Calculated properties

[SCAN+rVV10] HfTaAlC [P6̄m2] (remark: doubtful: it includes the strain energy of another functional's geometry): formation enthalpy = -0.68 eV per atom
[r2SCAN-L] ScPtPdZn [I4̄m2] (remark: doubtful: it includes the strain energy of another functional's geometry): formation enthalpy = -0.88 eV per atom
[DFT-PBEsol] ordered MnIn₀.₅Ga₀.₅ [P4/mmm]: formation enthalpy = 0.06 eV per atom
[vdW-DF2] HfCo₂ZnGe₂ [P3̄m1]: formation enthalpy = -0.11 eV per atom
[DFT-PBEsol] NbTiC [P4/nmm]: formation enthalpy = -0.52 eV per atom
[DFT-HSE06] ordered Hf₀.₅Zr₀.₅B₂ [Pmmm], (1+1) SL (remark: doubtful: it includes the strain energy of another functional's geometry): formation enthalpy = -1.10 eV per atom
[DFT-PBEsol] ZrAuPdAl [F-43m]: formation enthalpy = -0.71 eV per atom
[DFT-PBEsol] ZnCd₃S₂Te₂ [Cm]: formation enthalpy = -0.49 eV per atom
[DFT-r2SCAN] RuGaGe [F4̄3m]: formation enthalpy = -0.07 eV per atom
[GAM] In₂Al₅Sb₇ [R3m]: formation enthalpy = 0.27 eV per atom
[DFT-HSE06] ZnLaNi2As2 [P-3m1]: formation enthalpy = -0.79 eV per atom
[PET-MAD-S 1.6 (machine-learned potential)] Y₃Ag₂AuCu₃In₃ [Imm2]: formation enthalpy = -0.43 eV per atom
[DFT-HSE06] Ru₃Ni [Pmm2] (remark: doubtful: it includes the strain energy of another functional's geometry): formation enthalpy = 0.18 eV per atom
[RPA@r2SCAN] BaGeF4 [Amm2]: formation enthalpy = -3.04 eV per atom
[DFT-r2SCAN] ordered Na₂Se₀.₇₅S₀.₂₅ [Pm3̄m]: formation enthalpy = -1.27 eV per atom
[DFT-r2SCAN] RbNaCa₂AsSb [P4mm]: formation enthalpy = -0.94 eV per atom
[AM05] Ir₃Ga₂Al [P4/mmm]: formation enthalpy = -0.59 eV per atom
[DFT-r2SCAN] YPt [P6₃/mmc]: formation enthalpy = -1.32 eV per atom; vs expt.: YPt (Pnma): formation enthalpy = -208 kJ/mol (powder, direct synthesis calorimetry at 1473 K)
[MACE-MPA-0 (machine-learned potential)] Ag₂CdSiTe₄ [I4̄2m]: formation enthalpy = -0.21 eV per atom
[DFT-r2SCAN] YMn₂GeSi [I4mm] (remark: doubtful: it includes the strain energy of another functional's geometry): formation enthalpy = -0.57 eV per atom
[DFT-HSE06] Ti₂NiAl₃ [R3̄m]: formation enthalpy = -0.50 eV per atom
[DFT-PBEsol] Cu₃PtNi₂ [P3m1]: formation enthalpy = 0.01 eV per atom
[PET-MAD-S 1.6 (machine-learned potential)] FeSi-type RuGe: formation enthalpy = -0.26 eV per atom
[PET-MAD-S 1.6 (machine-learned potential)] KAgH₂F₄ [I422]: formation enthalpy = -1.93 eV per atom